DFT results

PBEsol run on Cu₃O₂Se (space group P-6m2), pressure: 7.5 GPa finished: lattice parameter a = 3.402 Å, c = 15.14 Å, ρ = 6.600 g/cc, mean distance to the closest neighbouring atom = 1.912 Å, smallest first-neighbour distance of selenium = 1.828 Å, distance from Se to its farthest first-shell neighbor = 1.828 Å
PBE+U run on NbVLaO₆ (space group C2) finished: lattice parameter a = 11.27 Å, lattice parameter b = 8.909 Å, c = 5.320 Å, angle between the a and c axes of the conventional cell = 115.0 degrees
PBEsol run on PtNiAl2 (space group P21), +0.8% biaxial strain in the (010) plane finished: lattice parameter a = 4.764 Å, lattice parameter b = 4.731 Å, c = 4.769 Å, ρ = 9.508 g/cc, mean distance to the closest neighbouring atom = 2.466 Å, smallest first-neighbour distance of platinum = 2.495 Å
r2SCAN run on GaSbP2 (space group P-4m2), at 1.5 GPa finished: lattice parameter a = 3.870 Å, c = 6.423 Å, ρ = 4.375 g/cc, mean distance to the closest neighbouring atom = 2.439 Å, average Sb-site bond length (4 nearest neighbors) = 2.691 Å
r2SCAN run on cotunnite HfO2 (space group Pnma), -1.5% biaxial strain in the (100) plane finished: lattice parameter a = 5.582 Å, lattice parameter b = 3.250 Å, c = 6.342 Å, ρ = 12.15 g/cc, mean distance to the closest neighbouring atom = 2.113 Å, smallest first-neighbour distance of oxygen = 2.090 Å; vs experimental value: unstrained HfO2 (tetragonal, P42/nmc): density 10.01 g/cm³ (theoretical density)
PBE run on CaH₄ZnO₄, 2D form finished: lattice parameter a = 3.432 Å, lattice parameter b = 5.912 Å, thickness between the outermost atoms = 4.124 Å, smallest first-neighbour distance of hydrogen = 0.968 Å, distance from H to its farthest first-shell neighbor = 0.969 Å
PBE run on ZnHg₆SeTe₆ (space group R3m) finished: lattice parameter a = 4.627 Å, c = 79.34 Å, ρ = 7.157 g/cc, mean distance to the closest neighbouring atom = 2.803 Å, smallest first-neighbour distance of tellurium = 2.684 Å, distance from Te to its farthest first-shell neighbor = 2.888 Å
PBE+D3(BJ) run on W₄S₃Se₅ (space group Cm), ε_biax = -0.75% in the (100) plane finished: lattice parameter a = 25.78 Å, lattice parameter b = 3.208 Å, c = 5.553 Å, ρ = 9.083 g/cc, mean distance to the closest neighbouring atom = 2.457 Å, smallest first-neighbour distance of selenium = 2.525 Å
PBE run on Ni2InSb (space group Pmma), -2% uniaxial strain along [001] finished: lattice parameter a = 5.150 Å, lattice parameter b = 4.028 Å, c = 6.749 Å, ρ = 8.395 g/cc, mean distance to the closest neighbouring atom = 2.590 Å, smallest first-neighbour distance of nickel = 2.575 Å
PBEsol run on MgZn2O3 (space group Cmc21), -3% uniaxial strain along [010] finished: lattice parameter a = 3.306 Å, lattice parameter b = 16.32 Å, c = 5.226 Å, ρ = 4.782 g/cc, mean distance to the closest neighbouring atom = 1.965 Å, smallest first-neighbour distance of zinc = 1.964 Å
PBE run on Ga₃CoSr₂ (space group P6₃/mmc) finished: lattice parameter a = 5.912 Å, c = 8.628 Å
PBE run on Ga₃AlCu₄O₈ (space group P-3m1), ε_biax = +2.4% in the (0001) plane finished: lattice parameter a = 3.057 Å, c = 22.86 Å, ρ = 5.549 g/cc, mean distance to the closest neighbouring atom = 1.909 Å, smallest first-neighbour distance of gallium = 2.032 Å, distance from Ga to its farthest first-shell neighbor = 2.032 Å
r2SCAN run on LuScSi2O7 (space group C2), at 2 GPa finished: lattice parameter a = 6.637 Å, lattice parameter b = 8.613 Å, c = 4.678 Å, ρ = 4.925 g/cc, mean distance to the closest neighbouring atom = 1.718 Å, smallest first-neighbour distance of lutetium = 2.179 Å
PBE run on NaP2BiSe6 (space group P21), -1% biaxial strain in the (001) plane finished: lattice parameter a = 6.978 Å, lattice parameter b = 7.527 Å, c = 10.13 Å, ρ = 4.796 g/cc, mean distance to the closest neighbouring atom = 2.359 Å, smallest first-neighbour distance of bismuth = 2.878 Å
PBEsol run on CrTiC₂ (space group R-3m) finished: lattice parameter a = 2.930 Å, c = 14.43 Å, ρ = 5.753 g/cc, mean distance to the closest neighbouring atom = 2.057 Å, smallest first-neighbour distance of carbon = 2.039 Å, distance from C to its farthest first-shell neighbor = 2.113 Å
PBEsol run on rhombohedral BTO (space group R3m), -0.8% uniaxial strain parallel to [0001] finished: lattice parameter a = 5.663 Å, c = 6.900 Å, ρ = 6.061 g/cc, mean distance to the closest neighbouring atom = 2.063 Å, smallest first-neighbour distance of oxygen = 1.888 Å, distance from O to its farthest first-shell neighbor = 1.888 Å; vs experimental value: unstrained BaTiO3 (P4mm): density 5.9 g/cm³ (single crystal, given as specific gravity); unstrained BaTiO3 (R3m): a = 5.654, c = 6.954 Å (diffraction)